* tetragonal Cs2FeBrF6 (I4/mmm, No. 139), uniaxially strained by +1.2% along [110]: r²SCAN magnetic moment 0.50 μB/atom
* hexagonal Mg6MnAs2 (P-62m, No. 189): r²SCAN volume 20.1 Å³/atom
* Sr6CSCl6 (P4/mmm): SevenNet-0 (machine-learned potential) shear modulus (Hill average) 19.12 GPa, Young's modulus (Hill average) 49.27 GPa, elastic constant C11 86.04 GPa, elastic constant C12 13.54 GPa, elastic constant C13 15.42 GPa, elastic constant C33 88.16 GPa
* L12 CoPt3, uniaxially strained by -1.5% along [110]: PBEsol+SOC magnetic moment 0.69 μB/atom [experiment: unstrained Co0.25Pt0.75 (Pm-3m): saturation moment per atom 0.7 μB]
* tetragonal CoAl2 (I4/mmm, No. 139): r²SCAN (remark: doubtful: differences from other cells or methods may come from unequal k-meshes, smearings or other settings) elastic constant C11 190.7 GPa, elastic constant C12 166.5 GPa, elastic constant C13 121.7 GPa, elastic constant C33 222.7 GPa, elastic constant C44 158.6 GPa
* hexagonal ZnCN2 (P63/mmc, No. 194): EV93 electron effective mass 0.50 m_e
* cubic Re3Ir (Pm-3m, No. 221): BEEF-vdW calculated band gap 0.00 eV
* tetragonal ordered PbSn0.5Si0.5P2 (I-4, No. 82): HSE06 lowest optical phonon at the zone centre (negative if imaginary) 33.84 cm⁻¹
* rhombohedral ZrNb3Se8 (R-3m, No. 166), -2.4% equibiaxial strain in (0001): rev-vdW-DF2 density of states within about 0.4 eV of the Fermi level 0.515 states/eV per atom, energy relative to the unstrained cell 12.77 meV/atom, mean in-plane stress, positive in tension -3.731 GPa
* scheelite-type CaMoO4 (I41/a, No. 88), +1.6% equibiaxial strain in (100): LAK calculated smallest direct gap 3.759 eV [experiment: unstrained CaMoO4 (tetragonal scheelite, I41/a): band gap 3.79 eV (powder, UV-vis diffuse reflectance)]
* trigonal LaScWO6 (P312, No. 149): PET-OMat-S (machine-learned potential) volume 14.3 Å³/atom
* monoclinic ordered Sn0.5Ge0.5O (Pc, No. 7), +0.5% equibiaxial strain in (010): HSE06 onset of strong absorption (10 per μm) 3.654 eV, reflectance at 589 nm 18.57 %, refractive index at 589 nm 2.514, extinction coefficient at 589 nm 0.000, refractive index at 193 nm 1.758, extinction coefficient at 193 nm 1.291
* orthorhombic WMo2CrC4 (Imm2, No. 44), Imm2-ordered, unlike-pair fraction 44%: GGA-PBEsol formation energy -0.15 eV/atom
* GeCl3 (R-3), at 3 GPa: LDA calculated band gap 3.38 eV
* hexagonal Ga4SiC4 (P63mc, No. 186), +0.75% equibiaxial strain in (0001): GGA-PBEsol hole mass (harmonic mean over directions) 0.478 m_e, mean in-plane stress, positive in tension 3.247 GPa
* Cr2B (I4/mcm), -1% biaxial strain in the (001) plane: MACE-MPA-0 (machine-learned potential) volume 9.3 Å³/atom [experiment: unstrained Cr2B (I4/mcm): volume 9.67 Å³/atom (diffraction)]
* Hf4FeCuP2 (Pm), +1% uniaxial strain along [001]: BEEF-vdW density of states within about 0.2 eV of the Fermi level 0.625 states/eV per atom
* Ta2OsIr2NiZn2 (C222), C222 order: BEEF-vdW density of states within about 0.4 eV of the Fermi level 0.422 states/eV per atom
* ZnSb2O6 (C2/m), at 10 GPa: r²SCAN electron effective mass 0.26 m_e
* monoclinic Ba2SrWO6 (C2/m, No. 12), +2.25% equibiaxial strain in (010): HSE06 lattice constant a 10.66 Å, lattice constant b 5.923 Å, lattice constant c 6.268 Å, density 6.566 g/cm³, mean distance to the nearest neighbour 2.143 Å, shortest distance from O to its first shell of neighbours 1.928 Å
* Zr3S2Te2Se2 (P1), P1 order with 53% unlike pairs: HSE06+D3(BJ) (remark: doubtful: it includes the strain energy of another functional's geometry) energy relative to the P1 order with 67% unlike pairs 0.665 meV/atom
* orthorhombic Nb2MoVS8 (Pmm2, No. 25): rVV10 density of states within about 0.4 eV of the Fermi level 0.488 states/eV per atom, largest spin moment on one atom 1.021 μB
* cubic Ni4AgSe8 (F-43m, No. 216): PET-OMat-S (machine-learned potential) longitudinal speed of sound in a polycrystal 3.746 km/s, transverse speed of sound in a polycrystal 1.803 km/s, elastic Debye temperature 219.7 K
* tetragonal AgNi2AlTe4 (I-42m, No. 121), with the lattice vectors of AgZn2AlTe4: r²SCAN density of states within about 0.2 eV of the Fermi level 0.799 states/eV per atom, shear modulus (Hill average) 15.10 GPa, Young's modulus (Hill average) 39.32 GPa, elastic constant C11 47.56 GPa, elastic constant C12 23.88 GPa, elastic constant C13 27.64 GPa
* orthorhombic ordered Cd0.25Hg0.75Te (Pmn21, No. 31), -1.5% equibiaxial strain in (001): Stillinger-Weber (force field) energy relative to the unstrained cell 3.453 meV/atom, mean in-plane stress, positive in tension -1.106 GPa
* ordered Hf0.75Ti0.25S2, two-dimensional (2D) nanosheet, in-plane ε_xx = ε_yy = +3%: HSE06 (remark: doubtful) energy relative to the unstrained cell 20.10 meV/atom
* rhombohedral Sn2O3H2 (R-3, No. 148): rev-vdW-DF2 median energy of the optical transitions 6.345 eV
* cubic Zr4BN3 (Pm-3m, No. 221): r2SCAN+SOC calculated band gap 0.00 eV
* tetragonal Mn2FeZnC (P4/mmm, No. 123): GGA-PBEsol lowest optical phonon at the zone centre (negative if imaginary) 164.8 cm⁻¹
* rhombohedral K3Ag3SbAs (R3m, No. 160), under 6 GPa pressure: HISS calculated band gap 1.55 eV
* Cd4La3CePd8 (R-3m): PBEsol+SOC calculated band gap 0.00 eV
* ordered W0.5Mo0.5S1.5Se0.5, two-dimensional (2D) nanosheet, -2% in-plane uniaxial strain perpendicular to the shortest lattice vector: WC calculated band gap 1.73 eV